Compound  Space group  Case  Theory  Remark  Result  experiment
Np2Se5  P42/nmc  neutral vacant selenium site (4-fold site), 28-atom supercell  DFT-PBEsol  -  density of states within about 0.4 eV of the Fermi energy 1.919 states/eV per atom; DOS spin polarization near EF 92.54 %; maximum local spin moment 3.403 μ_B  -
In3Se2S2  R3m  -  DFT-PBEsol  -  density of states within about 0.4 eV of the Fermi energy 0.325 states/eV per atom  -
InGa3Al4As8  Pm  neutral As vacancy (site 6 of 8), 64-atom cell, from the pure elements  DFT (LDA)  doubtful: it includes the strain energy of another functional's geometry  defect formation energy 4.25 eV  -
Na3Fr2Br5  C2/m  -  HSE12  -  computed direct band gap 5.237 eV  -
Zn3Mg3SeO5  R32  -  DFT-r2SCAN  -  computed bandgap energy 1.41 eV  -
ZnNi2Co  R-3m  -  MACE-MPA-0 (machine-learned potential)  -  c44 69.23 GPa; isotropic Poisson ratio (VRH) 0.306; isotropic aggregate VP 5.652 km/s; isotropic aggregate VS 2.986 km/s; Debye characteristic temperature from elastic data 439.3 K  -
YPd2Au8  C2/m  (100) surface, 7.2 Å film  MGGAC  -  vacuum work function 4.69 eV  -
kesterite CZGeS  I-4  sodium replacing germanium, 1 out of 4  PBEsol+DMFT  -  largest paramagnetic-state d-shell local moment at long times 0.005 μ_B; maximum equal-time d-shell moment 0.219 μ_B  -
Ga7P4AsSb2  Cm  neutral As-on-Sb antisite (site 2 of 2), 28-atom cell, from the pure elements  MS0  doubtful: it includes the strain energy of another functional's geometry  defect formation energy -0.63 eV  -
ZnCu2GeS2Se2  Pmn21  -  HSE12s  -  computed direct band gap 1.717 eV  ZnCu2GeS2Se2 (alloy, I-4): band gap = 1.69 eV (film, external quantum efficiency edge)
Ta3GeSi5(001) surface  C2  19.8 Å slab  DFT-r2SCAN  doubtful: the cell may not be fully relaxed  mean nearest-neighbour (NN) spacing 2.553 Å; geometric slab thickness excluding atomic radii 18.06 Å; minimum interatomic distance 2.490 Å  -
CdPb6Te7  I4/mmm  neutral vacant lead site (site 3 of 3), 28-atom supercell  DFT-HSE06  doubtful  computed widest band gap in the vicinity of the Fermi level 0.826 eV; net spin magnetisation per cell 0.251 μ_B; maximum local spin moment 0.103 μ_B  -
CuAgYLa  P4mm  cadmium replacing copper, 1 out of 8  DFT-r2SCAN  -  cell parameter a 3.617 Å; lattice constant c 7.429 Å; average nearest-neighbor distance at the 13-coordinate dopant site 3.349 Å; relative change in mean atomic volume 1.307 %  -
NiPt2Hf  P4/mmm  -  DFT-r2SCAN  -  cell parameter a 3.937 Å; lattice constant c 3.879 Å  -
M'-lutetium orthotantalate  P2/c  chromium replacing lutetium, 1 out of 4  PBEsol+SOC  -  net spin magnetisation per cell 2.998 μ_B; maximum local spin moment 2.768 μ_B; largest orbital moment magnitude on any atom 0.051 μ_B  -
uranyl dichloride  R-3m  -  HISS+SOC  -  computed bandgap energy 4.68 eV  -
AgNCO  P21/m  germanium replacing nitrogen, 1 out of 8  r2SCAN+D3(BJ)  -  net spin magnetisation per cell 1 μ_B; maximum local spin moment 0.081 μ_B  -
AuAs2OF11  P1  pair in the middle configuration  r2SCAN+D3(BJ)  -  density of states within about 0.4 eV of the Fermi energy 0.011 states/eV per atom; defect pairing energy (negative when pairing is favourable) -0.021 eV  -
V2Pd3S8  P-3m1  2D form, 1-layer slab  PET-MAD-S 1.6+D3(BJ) (machine-learned potential)  -  cleaving energy 0.57 J/m²  -
Al6Ta  -  slab model of the (101) surface, thickness ≈ 8 Å, indexed as {771} in the underlying cubic cell, Cu substituted for the outermost Al  DFT-r2SCAN  -  density of states within about 0.2 eV of the Fermi energy 0.526 states/eV per atom  -
Sr4Mg3Ag  -  (110) film, about 11 Å thick (on the ordered crystal's own axes), with Ba for the outermost Sr  DFT-r2SCAN  -  density of states within about 0.2 eV of the Fermi energy 1.062 states/eV per atom  -
Ti6CN  P-31c  -  r2SCAN+rVV10  -  density of states within about 0.4 eV of the Fermi energy 0.831 states/eV per atom  -
V9Ti4  R-3m  -  DFT (LDA)  -  density of states within about 0.4 eV of the Fermi energy 1.633 states/eV per atom  -
PdFe2Ti3  P4/mmm  -  EAM (force field)  -  lowest optical phonon frequency at Γ (imaginary shown as negative) 109.4 cm-1  -
ordered Mg0.5Zn0.5O(100) surface  Pna21  11.3 Å slab  BEEF-vdW  -  electron affinity (EA) 3.75 eV  -
ordered Mg0.2Hg0.4Zn0.4Te  Cm  neutral antisite zinc on the mercury sublattice (site 1 of 2), 30-atom supercell  DFT-HSE06  -  computed widest band gap in the vicinity of the Fermi level 1.156 eV; computed energy of the lowest unoccupied state relative to the highest occupied state 1.156 eV  -
Ir2SrSi2  I4/mmm  -  DFT-PBEsol  without LO-TO splitting  ω_max(Γ) 403 cm-1  -
rocksalt cadmium(II) telluride  -  -  DFT-r2SCAN  -  compression modulus 54 GPa  bulk modulus = 68.7 GPa (6-coordinate, high-pressure phase)
Zr2TiC2  C2/m  neutral C vacancy (next to 1 Ti and 5 Zr), 30-atom cell, from the pure elements  r2SCAN+SOC  doubtful: it includes the strain energy of another functional's geometry  defect formation energy 2.49 eV  -
MoTi2  I4/mmm  hafnium replacing titanium, 1 out of 18  DFT-r2SCAN  -  cell parameter a 3.222 Å; lattice constant c 9.613 Å; average nearest-neighbor distance at the 14-coordinate dopant site 3.017 Å; relative change in mean atomic volume 1.242 %  -
ordered AlAs0.6Sb0.4  R3m  neutral antisite arsenic on the aluminum sublattice (site 5 of 5), 40-atom supercell  optB86b-vdW  -  computed widest band gap in the vicinity of the Fermi level 0.227 eV; computed energy of the lowest unoccupied state relative to the highest occupied state 0.227 eV  -
Ge9Si5  Cm  neutral antisite silicon on the germanium sublattice (site 8 of 9), 42-atom cell, Si-rich growth conditions  r2SCAN+rVV10  doubtful: it includes the strain energy of another functional's geometry  defect formation energy 0.04 eV  -